Crystal, Space group, Theory, Remark, Elastic constant C33 [GPa], Elastic constant C44 [GPa], Elastic constant C66 [GPa], observed
ZnCr2O4, Fd-3m, SCAN, -, 292, 95.9, 95.9, -
CaPtO3, Cmcm, HSE06+D3, -, 371, 79.3, 106, -
B1 CeS, -, PBE+D3, -, 265, 29.0, 29.0, -
cubic BaSnO3, Pm-3m, DFT-HSE06, -, 293, 104, 104, -
dimorphite (As4S3), Pnma, SCAN, -, 11.2, 4.9, 4.9, -
alpha-Li2IrO3, C2/m, RPBE, -, 174, 41.7, 61.5, -
β-HfB2O5, -, MS2, -, 465, 158, 138, -
rhodochrosite (MnCO3), -, vdW-DF2, -, 112, 35.1, 52.5, "C33 = 133 GPa (Brillouin scattering), C44 = 44.5 GPa (Brillouin scattering), C66 = 66 GPa (Brillouin scattering)"
C15 TaV2, Fd-3m, RPBE, -, 244, 27.8, 27.8, -
Ca2N, R-3m, vdW-DF-cx, -, 57.9, 4.3, 38.0, -
zinc-blende ZnS, F-43m, r2SCAN0, -, 110, 50.8, 50.8, "C44 = 43.6 GPa (cubic, single crystal)"
Re2C, P63/mmc, PBE0, -, 1066, 294, 282, -
wurtzite BeO, P63mc, r2SCAN+D3, -, 512, 150, 171, "C33 = 491.6 GPa (bromellite, single crystal), C44 = 147.7 GPa (single crystal, 300 K), C66 = 152 GPa (single crystal)"
θ-CuAl2, -, DFT-PBE, -, 175, 26.5, 41.9, -
TiFe, Pm-3m, r2SCAN+D4, -, 430, 94.2, 94.2, "C44 = 74.9 GPa (B2 (CsCl type), ultrasonic resonance and velocity)"
wurtzite GaN, P63mc, vdW-DF3-opt2, -, 368, 89.9, 107, "C33 = 398 GPa (single crystal, 300 K), C44 = 105 GPa (wurtzite, single crystal, bulk), C66 = 123 GPa (give or take 10)"
half-Heusler ZrNiSn, F-43m, r2SCAN+D4, -, 262, 74.5, 74.5, -
zircon GdVO4, -, BLYP, -, 269, 41.3, 16.5, -
filled skutterudite PrFe4P12, -, revPBE, -, 310, 111, 111, -
rock-salt SrTe, Fm-3m, PBE+D3, -, 89.4, 14.6, 14.6, -
rock-salt ZrC, Fm-3m, revPBE, -, 444, 151, 151, "C44 = 159.3 GPa (single crystal, 298 K, carbon-deficient, ZrC0.89 to ZrC0.94)"
CsMnBr3, P63/mmc, DFT-PBEsol, -, 39.6, 3.9, 8.9, "C33 = 39.3 GPa (single crystal, 298 K, ultrasonic phase comparison), C44 = 2.9 GPa (single crystal, 298 K, ultrasonic phase comparison)"
rhombohedral LaAlO3, -, optB86b-vdW, -, 385, 114, 91.6, "C33 = 411 GPa (Brillouin scattering and ultrasound), C44 = 121 GPa (Brillouin scattering and ultrasound), C66 = 93 GPa (Brillouin scattering and ultrasound)"
α-Fe2O3, -, DFT-PBE, -, 261, 60.8, 73.1, "C33 = 299.2 GPa (single crystal, 298 K, ultrasonic), C44 = 85.69 GPa (hematite, single crystal, 298 K), C66 = 93.5 GPa (hematite, single crystal)"
rock-salt AgCl, -, DFT-PBE, -, 52.4, 6.3, 6.3, "C44 = 6.25 GPa (single crystal, 293 K, ultrasonic)"
chalcopyrite ZnSnAs2, -, PBE+D3, -, 88.4, 42.2, 42.4, -
B2 NiAl, Pm-3m, r2SCAN+D4, -, 240, 140, 140, C44 = 116.8 GPa (single crystal)
Nb2CAs MAX phase, -, vdW-DF-cx, -, 356, 180, 116, -
YbAgGe, P-62m, BEEF-vdW, -, 78.9, 44.1, 25.4, "C33 = 39.7 GPa (hexagonal, single crystal, 4.2 K, zero field, ultrasonic phase comparison), C44 = 34.4 GPa (hexagonal, single crystal, 4.2 K, zero field, ultrasonic phase comparison), C66 = 25 GPa (single crystal, 4.2 K, zero magnetic field, ultrasonic phase comparison)"
rock-salt EuS, Fm-3m, r2SCAN+rVV10, -, 152, 29.9, 29.9, "C44 = 27.3 GPa (NaCl type, single crystal)"
AlB2-type TaB2, P6/mmm, revPBE, -, 428, 200, 220, -
hcp Ho, P63/mmc, B3LYP, perhaps far from converged in the k-mesh, 69.2, 25.7, 29.1, "C33 = 81.1 GPa (hcp, 300 K), C44 = 25.9 GPa (295 K, measured values compiled by Hearmon)"